{"compound": "wurtzite indium(III) nitride", "system": "uniaxial strain ∥ [0001]: +0.8%", "method": "DFT (PBEsol)", "lattice constant a [Å]": 3.524, "lattice constant c [Å]": 5.752, "density [g/cm³]": 6.915, "mean distance to the nearest neighbour [Å]": 2.155, "shortest distance from In to its first shell of neighbours [Å]": 2.155, "longest distance from In to its first shell of neighbours [Å]": 2.166, "experiment": "unstrained InN (P63mc): a = 3.544 Å; unstrained InN (hexagonal, P63mc): density 6.88 g/cm³ (298 K)"}
{"compound": "ordered W0.75Mo0.25Si2", "space_group": "C2/m, no. 12", "system": "P = 2 GPa", "method": "DFT (PBEsol)", "lattice constant a [Å]": 12.36, "lattice constant b [Å]": 3.193, "lattice constant c [Å]": 8.435, "density [g/cm³]": 9.090, "mean distance to the nearest neighbour [Å]": 2.589, "shortest distance from W to its first shell of neighbours [Å]": 2.602}
{"compound": "BaYMn2O5", "space_group": "P4/nmm", "method": "PBE+U", "lattice constant a [Å]": 5.609, "lattice constant c [Å]": 7.758, "experiment": "a = 5.547, c = 7.65 Å (diffraction)"}
{"compound": "MgAgAs-type LuNiSb", "method": "DFT (PBEsol)", "lattice constant a [Å]": 6.184, "density [g/cm³]": 9.983, "mean distance to the nearest neighbour [Å]": 2.678, "shortest distance from Ni to its first shell of neighbours [Å]": 2.678, "longest distance from Ni to its first shell of neighbours [Å]": 2.678, "experiment": "a = 6.226 Å (295 K, powder X-ray diffraction)"}
{"compound": "ordered W0.75Mo0.25Se2", "space_group": "Imm2, no. 44", "system": "biaxial ε∥ = -4.5%, (010) plane", "method": "PBE+D3(BJ)", "lattice constant a [Å]": 3.133, "lattice constant b [Å]": 26.02, "lattice constant c [Å]": 5.427, "density [g/cm³]": 9.605, "mean distance to the nearest neighbour [Å]": 2.510, "shortest distance from Mo to its first shell of neighbours [Å]": 2.505}
{"compound": "PtPdAuCd", "space_group": "P2/m, no. 10", "system": "biaxial ε∥ = +1.5%, (001) plane", "method": "DFT (PBEsol)", "lattice constant a [Å]": 4.915, "lattice constant b [Å]": 2.931, "lattice constant c [Å]": 4.838, "density [g/cm³]": 15.42, "mean distance to the nearest neighbour [Å]": 2.821, "shortest distance from Au to its first shell of neighbours [Å]": 2.821}
{"compound": "spinel copper cobalt sulfide", "system": "P = 10 GPa", "method": "DFT (PBEsol)", "lattice constant a [Å]": 9.130, "density [g/cm³]": 5.406, "mean distance to the nearest neighbour [Å]": 2.167, "shortest distance from Co to its first shell of neighbours [Å]": 2.181, "longest distance from Co to its first shell of neighbours [Å]": 2.181, "change in volume [%]": -6.236, "experiment": "CuCo2S4 (carrollite, Fd-3m) at ambient pressure: density 4.8 g/cm³; CuCo2S4 (spinel (H1_1), Fd-3m) at ambient pressure: a = 9.48 Å"}
{"compound": "SnSSe", "system": "atomically thin sheet", "method": "DFT (PBE)", "lattice constant a [Å]": 3.788, "lattice constant b [Å]": 13.09, "mean distance to the nearest neighbour [Å]": 2.643, "height between the outermost atoms [Å]": 3.299, "shortest distance from S to its first shell of neighbours [Å]": 2.583, "longest distance from S to its first shell of neighbours [Å]": 2.622}
{"compound": "diamond (carbon)", "method": "rVV10", "lattice constant a [Å]": 3.584, "density [g/cm³]": 3.465, "mean distance to the nearest neighbour [Å]": 1.552, "shortest distance from C to another atom [Å]": 1.552, "experiment": "a = 3.567 Å (diamond, natural diamond), density 3.514 g/cm³ (diamond, 293 K)"}
{"compound": "Pt4SSe3Te4", "space_group": "P3m1", "system": "-1% uniaxial strain along [0001]", "method": "PBE+D3(BJ)", "lattice constant a [Å]": 3.907, "lattice constant c [Å]": 19.27, "density [g/cm³]": 10.17, "mean distance to the nearest neighbour [Å]": 2.598, "shortest distance from Se to its first shell of neighbours [Å]": 2.552, "longest distance from Se to its first shell of neighbours [Å]": 2.579}
{"compound": "MgSn2O5", "space_group": "Cmcm, no. 63", "system": "P = 5 GPa", "method": "DFT (PBEsol)", "lattice constant a [Å]": 3.914, "lattice constant b [Å]": 10.27, "lattice constant c [Å]": 10.10, "density [g/cm³]": 5.593, "mean distance to the nearest neighbour [Å]": 2.001, "mean distance from the Sn site to its 6 nearest neighbours [Å]": 2.069}
{"compound": "CdZnSn2O6", "space_group": "R3", "system": "+0.5% biaxial strain in the (0001) plane", "method": "DFT (PBE)", "lattice constant a [Å]": 5.506, "lattice constant c [Å]": 14.64, "density [g/cm³]": 6.627, "mean distance to the nearest neighbour [Å]": 2.092, "shortest distance from Cd to its first shell of neighbours [Å]": 2.237, "longest distance from Cd to its first shell of neighbours [Å]": 2.510}
{"compound": "carbon dioxide (CO2)", "space_group": "Ima2, no. 46", "system": "biaxial ε∥ = -1%, (010) plane", "method": "DFT (PBEsol)", "lattice constant a [Å]": 8.514, "lattice constant b [Å]": 6.478, "lattice constant c [Å]": 3.996, "density [g/cm³]": 2.652, "mean distance to the nearest neighbour [Å]": 1.382, "shortest distance from C to its first shell of neighbours [Å]": 1.373, "experiment": "unstrained CO2 (solid, Pa-3): density 1557 kg/m³, or 1.557 g/cm³ (198 K)"}
{"compound": "ordered Ge0.75Si0.25", "space_group": "P3m1, no. 156", "method": "r2SCAN meta-GGA", "lattice constant a [Å]": 3.956, "lattice constant c [Å]": 12.99, "density [g/cm³]": 4.641, "mean distance to the nearest neighbour [Å]": 2.413, "shortest distance from Si to its first shell of neighbours [Å]": 2.391, "longest distance from Si to its first shell of neighbours [Å]": 2.415}
{"compound": "ordered Ge0.375Sn0.375Si0.25", "space_group": "Cm, no. 8", "system": "P = 4.5 GPa", "method": "DFT (PBE)", "lattice constant a [Å]": 10.27, "lattice constant b [Å]": 4.171, "lattice constant c [Å]": 9.994, "density [g/cm³]": 4.887, "mean distance to the nearest neighbour [Å]": 2.466, "shortest distance from Sn to its first shell of neighbours [Å]": 2.542}
{"compound": "Ga4Te2SeS", "space_group": "P3m1", "method": "PBE+D3(BJ)", "lattice constant a [Å]": 3.900, "lattice constant c [Å]": 32.16, "density [g/cm³]": 5.058, "mean distance to the nearest neighbour [Å]": 2.499, "shortest distance from S to its first shell of neighbours [Å]": 2.441, "longest distance from S to its first shell of neighbours [Å]": 2.442}
{"compound": "CoBi2GeO6", "space_group": "R3, no. 146", "system": "biaxial ε∥ = -1.5%, (0001) plane", "method": "DFT-LDA", "lattice constant a [Å]": 5.410, "lattice constant c [Å]": 13.47, "density [g/cm³]": 9.415, "mean distance to the nearest neighbour [Å]": 1.990, "shortest distance from Ge to its first shell of neighbours [Å]": 1.864, "longest distance from Ge to its first shell of neighbours [Å]": 1.936}
{"compound": "ZrSn2GeSi2N8", "space_group": "Pm, no. 6", "method": "DFT (PBE)", "lattice constant a [Å]": 8.322, "lattice constant b [Å]": 3.212, "lattice constant c [Å]": 8.465, "density [g/cm³]": 4.777, "mean distance to the nearest neighbour [Å]": 1.856, "β of the conventional cell [°]": 119.0}
{"compound": "ordered Ta0.5Nb0.5WS2Se2", "space_group": "P-6m2, no. 187", "method": "PBE+D3(BJ)", "lattice constant a [Å]": 3.290, "lattice constant c [Å]": 24.64, "density [g/cm³]": 7.803, "mean distance to the nearest neighbour [Å]": 2.501}
{"compound": "yttrium orthotantalate (YTaO4)", "space_group": "P-4m2, no. 115", "system": "P = 9 GPa", "method": "DFT (PBE)", "lattice constant a [Å]": 3.547, "lattice constant c [Å]": 5.304, "density [g/cm³]": 8.309, "mean distance to the nearest neighbour [Å]": 2.097, "shortest distance from O to its first shell of neighbours [Å]": 2.025, "longest distance from O to its first shell of neighbours [Å]": 2.544, "experiment": "YTaO4 (phase not stated) at ambient pressure: density 7.5 g/cm³ (Nb-activated phosphor)"}
{"compound": "WCrO6", "space_group": "P2_1/m, no. 11", "method": "rev-vdW-DF2", "lattice constant a [Å]": 3.896, "lattice constant b [Å]": 3.621, "lattice constant c [Å]": 13.85, "density [g/cm³]": 5.642, "mean distance to the nearest neighbour [Å]": 1.728, "β of the conventional cell [°]": 90.08}
{"compound": "zinc-blende gallium bismide", "method": "r2SCAN meta-GGA", "lattice constant a [Å]": 6.354, "density [g/cm³]": 7.216, "mean distance to the nearest neighbour [Å]": 2.751, "shortest distance from Bi to its first shell of neighbours [Å]": 2.751, "longest distance from Bi to its first shell of neighbours [Å]": 2.751}
{"compound": "PbSn2SSe2", "space_group": "P-3m1, no. 164", "system": "biaxial ε∥ = -3.6%, (11-20) plane", "method": "DFT (PBEsol)", "lattice constant a [Å]": 4.101, "lattice constant c [Å]": 9.885, "density [g/cm³]": 7.096, "mean distance to the nearest neighbour [Å]": 2.826, "shortest distance from Pb to its first shell of neighbours [Å]": 2.930, "longest distance from Pb to its first shell of neighbours [Å]": 3.022}
{"compound": "cubic BZO", "space_group": "Pm-3m, no. 221", "method": "r2SCAN meta-GGA", "lattice constant a [Å]": 4.206, "density [g/cm³]": 6.171, "mean distance to the nearest neighbour [Å]": 2.277, "shortest distance from Zr to its first shell of neighbours [Å]": 2.103, "longest distance from Zr to its first shell of neighbours [Å]": 2.103, "experiment": "a = 4.191 Å (cubic), density 6.232 g/cm³ (perovskite type, X-ray cell volume)"}